- Cd3SSe2 [P31m]: r2SCAN meta-GGA enthalpy of formation -0.78 eV per atom
- CuPdHf₂ [P4/mmm]: r2SCAN meta-GGA enthalpy of formation -0.36 eV per atom
- SnGa₂MgN₄ [Pmm2]: PBEsol+D3 (remark: doubtful: it includes the strain energy of another functional's geometry) enthalpy of formation -0.68 eV per atom
- Sb₃Se₂ [I4/mmm]: HSE06 hybrid DFT (remark: doubtful: it includes the strain energy of another functional's geometry) enthalpy of formation 0.25 eV per atom
- TaAu3 [P-6m2]: MS2 enthalpy of formation -0.03 eV per atom
- InGa2SbAs4 [Pmm2]: AM05 (remark: doubtful: it includes the strain energy of another functional's geometry) enthalpy of formation -0.04 eV per atom
- MoWSiN [Pmm2]: r2SCAN meta-GGA enthalpy of formation -0.12 eV per atom
- Sc₂Se₂Te [Immm]: vdW-DF3-opt2 enthalpy of formation -1.56 eV per atom
- V₂BaP₂ [I4/mmm]: SOGGA11 enthalpy of formation -1.00 eV per atom
- Si2SeS3 [C2]: PBEsol+D3(BJ) enthalpy of formation -0.67 eV per atom
- PbTiZrS₂ [Cmcm]: optB88-vdW (remark: doubtful: it includes the strain energy of another functional's geometry) enthalpy of formation -0.81 eV per atom
- SnSeTe [C2/m]: PET-OMat-S (machine-learned potential) (remark: doubtful: it relaxed to a cell whose proportions differ from the given one's by over 8%) enthalpy of formation -0.21 eV per atom
- InScY₂O [P4/mmm]: HSE06 hybrid DFT enthalpy of formation -1.51 eV per atom
- ordered PbS₀.₂Se₀.₈ [C2/m]: r2SCAN+rVV10 enthalpy of formation -0.69 eV per atom
- rhombohedral FeLaO₃: vdW-DF2 (remark: doubtful) enthalpy of formation -2.74 eV per atom [experimental value: FeLaO3 (Pnma): formation enthalpy -1351 kJ/mol, or -2.801 eV/atom (compiled experimental thermochemistry)]
- Mg4Al [Immm]: BEEF-vdW enthalpy of formation 0.02 eV per atom
- AgYTe₂ [P-42₁m]: DFT (PBEsol) enthalpy of formation -0.91 eV per atom
- ordered Si₂.₅Ge₀.₅C₂ [I-4m2]: DFT (PBEsol) enthalpy of formation -0.01 eV per atom
- ordered K₀.₅Rb₀.₅AlO₂ [I-4]: MS1 enthalpy of formation -2.69 eV per atom
- BiAg₃Se₄ [C2/m]: DFT-LDA (remark: doubtful: it includes the strain energy of another functional's geometry) enthalpy of formation -0.09 eV per atom
- Sc₂MgGeO₆ [R3]: r2SCAN meta-GGA enthalpy of formation -3.06 eV per atom
- ordered Ta₂Mo₀.₅W₂.₅ [P4/mmm]: HSE06 hybrid DFT enthalpy of formation -0.10 eV per atom
- Ti₂HfC₂ [R-3m]: LAK (remark: doubtful: it includes the strain energy of another functional's geometry) enthalpy of formation -0.82 eV per atom
- SnAl₂Mn₃ [P-3m1]: HSE06 hybrid DFT (remark: doubtful: it relaxed to a cell whose proportions differ from the given one's by over 8%) enthalpy of formation 0.06 eV per atom